Calculated properties

[DFT-HSE06] Sr3V2O8 (space group R-3m), Bi substituting for V, 1 in 4: computed widest gap near the Fermi level = 3.722 eV, computed gap between filled and empty levels = 3.722 eV [observed: undoped Sr3V2O8 (R-3m): optical gap 3.75 eV (powder, diffuse reflectance edge)]
[DFT-HSE06] rubidium hexaiodopalladate (space group I4/m): volume = 42 Å³ per atom [observed: Rb2PdI6 (Fm-3m): volume 38.87 Å³/atom (diffraction)]
[RPA@r2SCAN] Ru2BC3 (space group Fmm2) (remark: doubtful: it includes the strain energy of another functional's geometry): formation energy = 0.4 eV per atom
[PET-OMat-S (machine-learned potential)] Ni2ScSb (space group P63/mmc) (remark: without LO-TO splitting): highest zone-center phonon frequency = 219 cm⁻¹
[DFT (LDA)] CsRb4Br5 (space group Immm), (010) surface, 10.4 Å film: computed smallest direct gap = 4.039 eV
[MACE-MPA-0 (machine-learned potential)] Al2InSc2N5 (space group Imm2), neutral antisite In on the Sc sublattice (In_{Sc}) (site 2 of 2), 50-atom cell, from the pure elements: formation energy = 4.8 eV
[MEAM (force field)] Co10Fe3Mn (space group Pm): bulk modulus = 190 GPa
[DFT-HSE06] Na3Ba3SbBi2 (space group P31m), Ba-site Lu (Lu_{Ba}), 1 in 9: substitution energy = 1.8 eV